{"formula": "Sn4As3", "sg": "R-3m", "xc": "r²SCAN+rVV10", "atomic volume [Å³ per atom]": 25, "observed": "volume 24.76 Å³/atom (diffraction)"}